Calculated properties

Q: What does DFT-r2SCAN give for Hf2N2Se in P-3m1?
A: The mean atomic volume is 14.9 A^3/atom.

Q: What does DFT-PBE give for Mg2YLu3 in C2?
A: The mean atomic volume is 28.1 A^3/atom.

Task: estimate the DFT-PBEsol result for tetragonal Sc₂GaBAl₄N₈ in #119.
Answer: mean atomic volume 10.9 A^3/atom

Q: What does DFT (LDA) give for monoclinic Ga₂In₃AlP₂Sb₄ in #5?
A: The mean atomic volume is 27.7 A^3/atom.

Task: estimate the PET-OMAD-S+D3(BJ) (machine-learned potential) result for monoclinic Bi₃SbS₆ in #8.
Answer: mean atomic volume 22.6 A^3/atom

Q: What does optB88-vdW give for monoclinic PtNiGeSi in #6?
A: The mean atomic volume is 15.0 A^3/atom.

Task: estimate the PBE+D3(BJ) result for monoclinic BiAs₃SeTe₅ in #8.
Answer: mean atomic volume 28.1 A^3/atom

Q: What does MACE-MPA-0 (machine-learned potential) give for trigonal Te in P3221 (remark: doubtful: it relaxed to a cell whose proportions differ from the given one's by over 8%)?
A: The mean atomic volume is 32.6 A^3/atom.
As measured, it has a volume of 33.94 Å³/atom (diffraction).

Task: estimate the DFT-r2SCAN result for tetragonal TiZrSr₂O₆ in #87.
Answer: mean atomic volume 12.9 A^3/atom

Task: estimate the DFT-PBE result for Li2SrPbN2 in Fmmm.
Answer: mean atomic volume 17.8 A^3/atom

Q: What does DFT-PBEsol give for cubic ordered ThAs₀.₂₅P₀.₇₅ in #229?
A: The mean atomic volume is 22.0 A^3/atom.

Task: estimate the MACE-MPA-0 (machine-learned potential) result for trigonal Zn₉SnMg₂O₁₂ in #157.
Answer: mean atomic volume 12.9 A^3/atom